Crystal, Symmetry, System, Functional, Result, lab value
Tl₂SnF₆, #164, -, r2SCAN+rVV10, ΔE_f -2.49 eV atom⁻¹, -
ε-FeSi, #198, -, r²SCAN, crystal density 6.35 g/cm^3; signed distance to the hull of all other phases (positive above) -18 meV atom⁻¹; atomization energy per atom 4.94 eV atom⁻¹; density of states at the Fermi level 0.33 per eV per atom, density = 6.1 g/cm³
Ga₂Si₂O₇, #14, -, AFQMC on the volume (against r2SCAN), relative AFQMC correction to the equilibrium volume 0.5 %, -
Ga2SnGeSe6, Fdd2, -, DD-RSH-CAM with spin-orbit coupling, calculated energy band gap 1.63 eV, Ga2SnGeSe6 (orthorhombic): band gap = 1.98 eV
glaserite-type K3Na(SeO4)2, P-3m1, -, HSE06, calculated direct gap E_g^dir 5.96 eV, -
Al(OH)3, P212121, -, the RPA on the volume (on r2SCAN's orbitals), V_0 (RPA) 6.85 A^3/atom, Al(OH)3 (P21/c): volume = 7.39 Å³/atom (diffraction)
ZrCoSi, #62, (210) face, r²SCAN, workfunction 4.22 eV, -
PdAg₂, #164, -, revTPSS, ΔE_f -0.05 eV atom⁻¹, -